HSE06+D3 gives O'3-NaNiO2 an average volume per atom of 9.4 Å3/atom. Experiment gives NaNiO2 (C2/m) a volume of 9.98 Å³/atom (diffraction).
r²SCAN predicts that Ga2S3 in C2/m has a ΔEf of -0.70 eV/atom. As measured, Ga2S3 (Cc) has a formation enthalpy of -516 kJ/mol (298 K, thermochemical tables).
r²SCAN predicts that LiSr2PdH6 in Fm-3m, no. 225 has an average volume per atom of 11.4 Å3/atom.
HSE06 gives CsAgCl2 in I4/mcm, no. 140 a calculated smallest direct band-gap energy Eg,dir of 3.76 eV.
PBEsol+DMFT at 600 K predicts that FeB2O4 in P-1 (double counting: following, kelvin: 600) has a magnetic-ion share of the DMFT DOS at the gap edge where that share is smaller (0 if gapless or if a wide band sets the gap) of 95 %.
PBE predicts that Li2S in Pnma has a shear modulus of 20 GPa and a Young's modulus of 52 GPa.
r2SCAN+rVV10 gives CdCr2S4 thiospinel a maximum local magnetic moment of 2.79 μB and a μ_0M_s of 0.52 T. In the lab, it shows an ordered moment of 3 μB (normal cubic spinel, single crystal, for Cr, 2 K, SQUID magnetometry) and a net moment of 0.857 μB/atom (at 2 K, by SQUID magnetometry, on a single crystal).
r²SCAN gives Sc5Hf5Ni9 in I-4 an average volume per atom of 16.3 Å3/atom.
r2SCAN+U gives Mn3V2O8 in C2/m a ρ of 4.66 g/cm^3.
r²SCAN gives LuPd2Al in Pnma, no. 62 a net magnetic moment μ of 0.00 μ_B/atom.
PBE gives ZrTiNb in P3m1, no. 156 a ΔEf of 0.09 eV/atom.
r2SCAN+rVV10 gives LaRuI in P6_3/mmc, no. 194 an average volume per atom of 31.5 Å3/atom.